First-principles data

| Formula | Symmetry | Case | Functional | Result | experiment |
|---|---|---|---|---|---|
| ordered W0.25Mo0.75N | P-3m1 | substitutional Nb impurity at the W site, site fraction 1/4 | r²SCAN | unit cell dimension a 2.851 angstrom; length of lattice vector c 11.47 angstrom; average bond length at the dopant site (6 nearest neighbors) 2.237 angstrom; per-atom volume change ΔV/V0 0.348 % | - |
| CaInAl2As | P3m1 | - | GGA-PBE | unit cell dimension a 4.379 angstrom; length of lattice vector c 7.396 angstrom | - |
| KAu4Sn2 | I4/mcm | substitutional Rb impurity at the K site, site fraction 1/4 | r²SCAN | unit cell dimension a 9.062 angstrom; length of lattice vector c 8.187 angstrom; average bond length at the dopant site (8 nearest neighbors) 3.553 angstrom; per-atom volume change ΔV/V0 0.835 % | - |
| TaSnTe4 | P2/m | - | PBE+D3(BJ) | unit cell dimension a 6.284 angstrom; lattice constant b 3.772 angstrom; length of lattice vector c 7.419 angstrom; theoretical density 7.662 g/cm3; avg. NN distance rNN 2.819 angstrom; lattice angle β of the conventional cell 93.41 ° | - |
| TiTaC2 | R-3m | - | GGA-PBEsol | unit cell dimension a 3.097 angstrom; length of lattice vector c 30.19 angstrom | - |
| α-tungsten monoboride | I41/amd | substitutional Ta impurity at the W site, 12.5% Ta-doped | LDA | unit cell dimension a 3.108 angstrom; length of lattice vector c 16.85 angstrom; average bond length at the dopant site (7 nearest neighbors) 2.350 angstrom; per-atom volume change ΔV/V0 0.866 % | - |
| FeSi-type rhenium monosilicide | - | - | GGA-PBEsol | unit cell dimension a 4.764 angstrom; theoretical density 13.16 g/cm3; avg. NN distance rNN 2.398 angstrom; minimum nearest-neighbour distance 2.398 angstrom | a = 4.775 Å (powder), density 13.07 g/cm³ (FeSi type) |
| FeNiB2 | P21/m | - | GGA-PBEsol | unit cell dimension a 3.921 angstrom; lattice constant b 3.017 angstrom; length of lattice vector c 5.193 angstrom; theoretical density 7.364 g/cm3; avg. NN distance rNN 1.944 angstrom; lattice angle β of the conventional cell 91.66 ° | - |
| Mg3MnO4 | Pm-3m | Fe substituting for Mn, 1 in 4 | GGA-PBEsol | unit cell dimension a 4.253 angstrom; average bond length at the dopant site (6 nearest neighbors) 2.120 angstrom; per-atom volume change ΔV/V0 -0.682 % | - |
| Ta2WMoS8 | Pmm2 | - | r²SCAN+D3(BJ) | unit cell dimension a 3.254 angstrom; lattice constant b 12.21 angstrom; length of lattice vector c 5.646 angstrom | - |
| Mg5Cd2O7 | C2/m | - | GGA-PBEsol | unit cell dimension a 9.829 angstrom; lattice constant b 4.395 angstrom; length of lattice vector c 6.898 angstrom | - |
| CoNi3Si8 | Pm-3m | substitutional Zn impurity at the Si site, site fraction 1/16 | GGA-PBE | unit cell dimension a 5.413 angstrom; average bond length at the dopant site (4 nearest neighbors) 2.416 angstrom; per-atom volume change ΔV/V0 0.397 % | - |
| Sn5SiGe6 | P3m1 | As substituting for Ge (site 5 of 6), 16.7% As | GGA-PBEsol | unit cell dimension a 4.296 angstrom; length of lattice vector c 20.65 angstrom; average bond length at the dopant site (4 nearest neighbors) 2.504 angstrom; per-atom volume change ΔV/V0 0.896 % | - |
| TiMoN | C2/c | substitutional C impurity at the N site, site fraction 1/10 | GGA-PBEsol | unit cell dimension a 5.927 angstrom; lattice constant b 8.118 angstrom; length of lattice vector c 4.141 angstrom; average bond length at the dopant site (6 nearest neighbors) 2.081 angstrom; per-atom volume change ΔV/V0 0.790 % | - |
| BaCrO2 | P4/mmm | - | GGA-PBE | unit cell dimension a 4.002 angstrom; length of lattice vector c 3.933 angstrom | - |
| SrSnS3 | Pnma | - | GGA-PBEsol | unit cell dimension a 8.115 angstrom; lattice constant b 3.868 angstrom; length of lattice vector c 14.11 angstrom | - |
| LiZnPS4 | I-4 | Si substituting for P, 1 in 5 | r²SCAN | unit cell dimension a 5.739 angstrom; length of lattice vector c 9.086 angstrom; average bond length at the dopant site (4 nearest neighbors) 2.115 angstrom; per-atom volume change ΔV/V0 0.551 % | - |
| Al4PAsSb2 | R3m | substitutional Si impurity at the P site, site fraction 1/4 | GGA-PBE | unit cell dimension a 4.177 angstrom; length of lattice vector c 41.56 angstrom; average bond length at the dopant site (4 nearest neighbors) 2.462 angstrom; per-atom volume change ΔV/V0 0.418 % | - |
| beta′-molybdic anhydride | P21/c | - | r²SCAN | unit cell dimension a 7.190 angstrom; lattice constant b 7.620 angstrom; length of lattice vector c 10.53 angstrom | a = 7.425 Å (neutron powder diffraction, on the paper's own axes) |
| CaCoAuAl9 | P-6m2 | substitutional Ga impurity at the Al site (10-fold site), site fraction 1/18 | GGA-PBEsol | unit cell dimension a 8.040 angstrom; length of lattice vector c 3.874 angstrom; average bond length at the dopant site (10 nearest neighbors) 2.802 angstrom; per-atom volume change ΔV/V0 -0.188 % | - |
| BaSrIn2O5 | Cc | Pb substituting for Ba, 1 in 4 | GGA-PBE | unit cell dimension a 17.29 angstrom; lattice constant b 6.180 angstrom; length of lattice vector c 5.978 angstrom; average bond length at the dopant site (8 nearest neighbors) 2.803 angstrom; per-atom volume change ΔV/V0 -0.436 % | - |
| RhCuAl4 | I422 | - | GGA-PBE | unit cell dimension a 6.042 angstrom; length of lattice vector c 5.059 angstrom | - |
| rock-salt NaF | Fm-3m | Ag substituting for Na, 1 in 16 | GGA-PBEsol | unit cell dimension a 4.656 angstrom; average bond length at the dopant site (6 nearest neighbors) 2.412 angstrom; per-atom volume change ΔV/V0 1.541 % | - |
| CrFeO3 | R32 | - | GGA-PBEsol | unit cell dimension a 4.942 angstrom; length of lattice vector c 13.49 angstrom | - |